crystal, space group, experiment, method, V/N [Å^3/atom]
B2 RuAl, "Pm-3m, #221", volume 13.39 Å³/atom (diffraction), DFT-PBEsol, 13.2